Computed values

Calculations on tetragonal CoTaZrSi2 (I-4m2, no. 119) with rSCAN yield a total magnetic moment per atom of 0.41 μB/atom.
Calculations on triclinic C6H8O4 (P1, no. 1) (at 2 GPa) with HSE06+D3 yield an average volume per atom of 8.0 Å3/atom. When C6H8O4 (P1) at ambient pressure is measured, the volume is 9.21 Å³/atom (293 K, diffraction).
Calculations on tetragonal GdVO4 (gadolinium vanadate) (P4/nbm, no. 125) with GGA-PBEsol yield an average volume per atom of 11.8 Å3/atom. Measurements on GdVO4 (I41/amd) find a volume of 13.86 Å³/atom (293 K, diffraction).
Calculations on trigonal Bi2K2RbHg3 (P3m1, no. 156) with mBEEF yield a density of electronic states g(E) within roughly 0.2 eV on either side of the Fermi level of 0.333 states/eV per atom.
Calculations on Fe7Al (I4/mmm) with DFT-LDA (remark: without LO-TO splitting) yield a highest-frequency Γ mode without LO–TO splitting of 387 cm^-1.
With HLE16, we obtain for tetragonal ZnBa2F6 (I4/mmm, no. 139) (-3% biaxial strain in the (110) plane, other dimensions held) a calculated Eg of 7.73 eV.
With HSE12s, we obtain for Sn6GeSi5 (P3m1) a calculated Eg of 0.00 eV.
Calculations on SrTaNO2 (Pmc21) (-1% uniaxial strain along [010]) with HSE yield a calculated smallest direct gap of 2.299 eV, a median optical transition energy of 8.096 eV, a ΔE vs. the undeformed cell of 1.107 meV/atom and a σ (uniaxial, tension positive) of -2.549 GPa. Experimentally, unstrained SrTaNO2 (perovskite, I4/mcm) has an optical gap of 2.1 eV (powder, from absorption onset wavelength, diffuse reflectance).
With GGA-PBEsol, we obtain for orthorhombic Rh3Co2Ru3 (Pmm2, no. 25) (at 2.5 GPa) a density of electronic states g(E) within roughly 0.2 eV on either side of the Fermi level of 1.230 states/eV per atom, a spin polarisation of the electronic states near the Fermi level of 3.10 % and a maximum site-projected spin moment of 1.203 μB.
With GGA-PBEsol, we obtain for PuGe3 (P4/mmm) an average volume per atom of 18.2 Å3/atom.
Calculations on Ag3CuBr8 (R-3m) (at 4 GPa) with GFN1-xTB (tight binding) yield an average volume per atom of 23.9 Å3/atom.
Calculations on tetragonal NbAs (niobium arsenide) (I41md, no. 109) (-2.25% uniaxial strain along [110], other dimensions held) with HSE yield a calculated Eg of 0.00 eV. Measurements on unstrained NbAs (I41md) find a band gap of 0 eV (a metal, no gap).
Calculations on LaIrCu (Imma) with GGA-PBEsol yield a density of electronic states g(E) within roughly 0.2 eV on either side of the Fermi level of 0.495 states/eV per atom.
Calculations on tetragonal Rh2ScYTe2 (P-4m2, no. 115) with HSE yield a calculated Eg of 0.92 eV.
With MS-PBEl, we obtain for tetragonal NiPt12Re3 (P4/mmm, no. 123) (remark: doubtful: it includes the strain energy of another functional's geometry) an enthalpy of formation of 0.02 eV atom⁻¹.
With PBEsol+DMFT, we obtain for orthorhombic FeCo (Pnma, no. 62) a calculated Eg of 0.00 eV. Experimentally, FeCo (phase not stated) has a band gap of 0 eV (metallic, no gap).
With SCAN, we obtain for HfCl4 (P2/c) (+2% biaxial strain in the (001) plane) (remark: doubtful) a hole effective mass mh* harmonically averaged over directions of 1.823 m_0.
Calculations on orthorhombic ZnCd3STeSe2 (Amm2, no. 38) with DFT-LDA yield a calculated Eg of 0.00 eV.
With GGA-PBEsol, we obtain for tetragonal SnNiFe2 (P4/mmm, no. 123) an elastic stiffness coefficient c12 of 201.5 GPa, an elastic stiffness coefficient c13 of 113.0 GPa, an elastic stiffness coefficient c33 of 237.2 GPa, an elastic stiffness coefficient c44 of 79.67 GPa, a maximum site-projected spin moment of 2.353 μB and a ν_VRH of 0.365.
Calculations on monoclinic Bi4Lu2O9 (C2/m, no. 12) with r²SCAN yield a calculated Eg of 1.38 eV.
Calculations on triclinic C20H14N4 (P-1, no. 2) with CAM-B3LYP yield a calculated Eg of 5.37 eV.
With HSE, we obtain for TaNiAgAl (F-43m) a density of electronic states g(E) within roughly 0.2 eV on either side of the Fermi level of 0.421 states/eV per atom, a ⟨vF⟩ of 4.350 10⁵ m/s, a Hill-averaged shear modulus GH of 43.01 GPa, an isotropic Young's modulus in the Voigt–Reuss–Hill (VRH) scheme of 118.5 GPa, an elastic stiffness coefficient c11 of 180.8 GPa and an elastic stiffness coefficient c12 of 150.9 GPa.
Calculations on hexagonal ZrS2 (zirconium disulfide) (P63mc, no. 186) (-0.5% biaxial strain in the (0001) plane) with HSE06+D3 yield a calculated smallest direct gap of 2.563 eV, a hole effective mass mh* harmonically averaged over directions of 0.397 m_0, a ΔE vs. the undeformed cell of 0.656 meV/atom and a mean biaxial stress (tension positive) of -0.807 GPa.
Calculations on orthorhombic ScMgNO (Pbcm, no. 57) with OFR2 yield an average electron effective mass of 0.65 m_0.